GaAl2As3 (space group No. 36) / r2SCAN / crystal density: 4.221 g/cm^3 / mean NN distance: 2.454 angstrom / lattice constant a: 4.003 angstrom / unit-cell edge length b: 20.79 angstrom / unit-cell parameter c: 6.590 angstrom / mean bond length between the As site and its 4 nearest neighbours: 2.457 angstrom
Sr2CoAuO (space group P4/mmm) / r2SCAN / crystal density: 7.221 g/cm^3 / mean NN distance: 2.437 angstrom / lattice constant a: 5.295 angstrom / unit-cell parameter c: 3.668 angstrom / mean bond length between the O site and its 2 nearest neighbours: 1.834 angstrom
LaRu3B2 (space group No. 191) / r2SCAN / crystal density: 9.462 g/cm^3 / mean NN distance: 2.343 angstrom / lattice constant a: 5.578 angstrom / unit-cell parameter c: 3.020 angstrom / mean bond length between the La site and its 20 nearest neighbours: 3.171 angstrom [measured: a = 5.605, c = 3.006 Å (diffraction)]
MoIr (space group No. 187) / r2SCAN / crystal density: 16.23 g/cm^3 / mean NN distance: 2.742 angstrom / lattice constant a: 2.762 angstrom / unit-cell parameter c: 4.462 angstrom / mean bond length between the Ir site and its 12 nearest neighbours: 2.752 angstrom
Cu2ZrAs2 (space group No. 164) / r2SCAN / crystal density: 7.140 g/cm^3 / mean NN distance: 2.465 angstrom / lattice constant a: 3.946 angstrom / unit-cell parameter c: 6.350 angstrom / mean bond length between the Zr site and its 6 nearest neighbours: 2.772 angstrom
Hf3TiRh2 (space group P4/mmm) / PBEsol / crystal density: 12.49 g/cm^3 / mean NN distance: 2.810 angstrom / lattice constant a: 3.250 angstrom / unit-cell parameter c: 9.938 angstrom / mean bond length between the Ti site and its 14 nearest neighbours: 3.079 angstrom
Ba2LuAuO6 (space group No. 225) / r2SCAN / crystal density: 8.562 g/cm^3 / mean NN distance: 2.206 angstrom / lattice constant a: 8.321 angstrom / mean bond length between the Lu site and its 6 nearest neighbours: 2.159 angstrom
SrLaS2F (space group No. 129) / HSE06 / crystal density: 4.234 g/cm^3 / mean NN distance: 2.625 angstrom / lattice constant a: 4.115 angstrom / unit-cell parameter c: 14.35 angstrom / mean bond length between the Sr site and its 4 nearest neighbours: 2.488 angstrom
Li2InGaTe4 (space group No. 82) / HSE06 / crystal density: 4.661 g/cm^3 / mean NN distance: 2.686 angstrom / lattice constant a: 6.416 angstrom / unit-cell parameter c: 12.27 angstrom / mean bond length between the Te site and its 4 nearest neighbours: 2.740 angstrom
ScSi2TaO8 (space group No. 82) / r2SCAN / crystal density: 6.050 g/cm^3 / mean NN distance: 1.722 angstrom / lattice constant a: 4.662 angstrom / unit-cell parameter c: 10.36 angstrom / mean bond length between the Sc site and its 8 nearest neighbours: 2.204 angstrom
Y3Rh2In (space group No. 123) / r2SCAN / crystal density: 7.332 g/cm^3 / mean NN distance: 3.014 angstrom / lattice constant a: 3.405 angstrom / unit-cell parameter c: 11.48 angstrom / mean bond length between the Rh site and its 8 nearest neighbours: 2.962 angstrom
Zr3ZnC (space group No. 221) / r2SCAN / crystal density: 6.367 g/cm^3 / mean NN distance: 2.440 angstrom / lattice constant a: 4.507 angstrom / mean bond length between the Zn site and its 12 nearest neighbours: 3.187 angstrom
AgAlTe2 (space group No. 156) / r2SCAN / crystal density: 5.995 g/cm^3 / mean NN distance: 2.762 angstrom / lattice constant a: 4.074 angstrom / unit-cell parameter c: 7.517 angstrom / average distance from the Te site to the atoms in its nearest-neighbour shell: 2.834 angstrom
Cd3Pt4Zn (space group No. 139) / r2SCAN / crystal density: 15.04 g/cm^3 / mean NN distance: 2.782 angstrom / lattice constant a: 4.161 angstrom / unit-cell parameter c: 15.09 angstrom / mean bond length between the Cd site and its 12 nearest neighbours: 2.865 angstrom
Lu3Y2GaN6 (space group No. 187) / r2SCAN / crystal density: 7.647 g/cm^3 / mean NN distance: 2.209 angstrom / lattice constant a: 3.905 angstrom / unit-cell parameter c: 14.09 angstrom / mean bond length between the Lu site and its 5 nearest neighbours: 2.292 angstrom
AgIn2NiBiSb (space group No. 5) / r2SCAN / crystal density: 9.156 g/cm^3 / mean NN distance: 2.869 angstrom / mean nearest-neighbour (NN) distance of bismuth for a coordination number of 15: 3.358 angstrom / mean nearest-neighbour (NN) distance of antimony for a coordination number of 15: 3.344 angstrom
BaSr2Zn (space group No. 139) / r2SCAN / crystal density: 3.546 g/cm^3 / mean NN distance: 3.604 angstrom / lattice constant a: 5.777 angstrom / unit-cell parameter c: 21.21 angstrom / mean nearest-neighbour (NN) distance of strontium for a coordination number of 12: 4.144 angstrom / mean nearest-neighbour (NN) distance of barium for a coordination number of 12: 3.945 angstrom
Ca2Zn2O2SeTe (space group No. 156) / r2SCAN / crystal density: 4.659 g/cm^3 / mean NN distance: 2.168 angstrom / lattice constant a: 3.955 angstrom / unit-cell parameter c: 11.82 angstrom / mean bond length between the Ca site and its 3 nearest neighbours: 2.342 angstrom
A15 Cr3Si, under biaxial strain of -2.4% in the (110) plane / r2SCAN / crystal density: 7.023 g/cm^3 / mean NN distance: 2.274 angstrom / minimum first-shell distance around Si: 2.455 angstrom / longest Si–neighbour distance in the first coordination sphere: 2.531 angstrom / relative change in the (110) interplanar spacing: 1.644 % [measured: unstrained Cr3Si (cubic, Pm-3n): density = 6.4 g/cm³ (298 K)]
Mn3Mo (space group No. 71) / r2SCAN (remark: doubtful) / crystal density: 7.531 g/cm^3 / mean NN distance: 2.599 angstrom / lattice constant a: 3.217 angstrom / unit-cell edge length b: 4.190 angstrom / unit-cell parameter c: 8.531 angstrom / average distance from the Mn site to the atoms in its nearest-neighbour shell: 2.779 angstrom
PtCu2 (space group No. 139) / r2SCAN / crystal density: 13.99 g/cm^3 / mean NN distance: 2.516 angstrom / lattice constant a: 2.798 angstrom / unit-cell parameter c: 9.774 angstrom / mean bond length between the Pt site and its 14 nearest neighbours: 2.746 angstrom
BaTl2Se4 (space group No. 66) / r2SCAN / crystal density: 6.213 g/cm^3 / mean NN distance: 2.750 angstrom / lattice constant a: 6.984 angstrom / unit-cell edge length b: 11.37 angstrom / unit-cell parameter c: 11.61 angstrom / mean bond length between the Se site and its 2 nearest neighbours: 2.698 angstrom
Ba2TiSnS6 (space group Fm-3m) / r2SCAN / crystal density: 4.406 g/cm^3 / mean NN distance: 2.638 angstrom / lattice constant a: 9.849 angstrom / mean bond length between the S site and its 2 nearest neighbours: 2.462 angstrom
ScW5 (space group No. 65) / r2SCAN / crystal density: 16.27 g/cm^3 / mean NN distance: 2.726 angstrom / lattice constant a: 4.487 angstrom / unit-cell edge length b: 9.684 angstrom / unit-cell parameter c: 4.528 angstrom / average distance from the W site to the atoms in its nearest-neighbour shell: 2.902 angstrom
Ru2HfGe2 (space group No. 139) / r2SCAN / crystal density: 10.63 g/cm^3 / mean NN distance: 2.541 angstrom / lattice constant a: 4.158 angstrom / unit-cell parameter c: 9.504 angstrom / mean bond length between the Ru site and its 4 nearest neighbours: 2.393 angstrom
K2GaBC2 (space group No. 12) / r2SCAN / crystal density: 3.454 g/cm^3 / mean NN distance: 2.145 angstrom / lattice constant a: 21.05 angstrom / unit-cell edge length b: 3.121 angstrom / unit-cell parameter c: 5.536 angstrom / β (conventional cell): 105.0 degrees
Cs2KMoBr4F2 (space group No. 139) / HSE06 / crystal density: 3.922 g/cm^3 / mean NN distance: 2.668 angstrom / lattice constant a: 8.345 angstrom / unit-cell parameter c: 9.223 angstrom / avg. NN distance (Br): 2.628 angstrom / avg. NN distance (F): 2.018 angstrom
Ni5GeSn (space group P4/mmm) / r2SCAN / crystal density: 8.865 g/cm^3 / mean NN distance: 2.470 angstrom / lattice constant a: 3.591 angstrom / unit-cell parameter c: 7.043 angstrom / mean bond length between the Sn site and its 8 nearest neighbours: 2.579 angstrom
TaNb3Rh4In2 (space group No. 38) / r2SCAN / crystal density: 10.82 g/cm^3 / mean NN distance: 2.705 angstrom / lattice constant a: 4.531 angstrom / unit-cell edge length b: 4.533 angstrom / unit-cell parameter c: 16.44 angstrom / mean nearest-neighbour (NN) distance of tantalum for a coordination number of 14: 2.958 angstrom
HfAuAl (space group No. 194) / r2SCAN / crystal density: 12.49 g/cm^3 / mean NN distance: 2.702 angstrom / lattice constant a: 4.420 angstrom / unit-cell parameter c: 6.324 angstrom / smallest separation between any gold atom and another atom: 2.552 angstrom
Ga4TeSe2S (space group Pm) / r²SCAN+D3(BJ) / crystal density: 4.846 g/cm^3 / mean NN distance: 2.428 angstrom / lattice constant a: 6.542 angstrom / unit-cell edge length b: 3.799 angstrom / unit-cell parameter c: 8.511 angstrom / β (conventional cell): 105.0 degrees
SbAl3BAs5 (space group R3m) / r2SCAN / crystal density: 4.284 g/cm^3 / mean NN distance: 2.373 angstrom / lattice constant a: 3.884 angstrom / unit-cell parameter c: 52.37 angstrom / mean bond length between the Sb site and its 4 nearest neighbours: 2.818 angstrom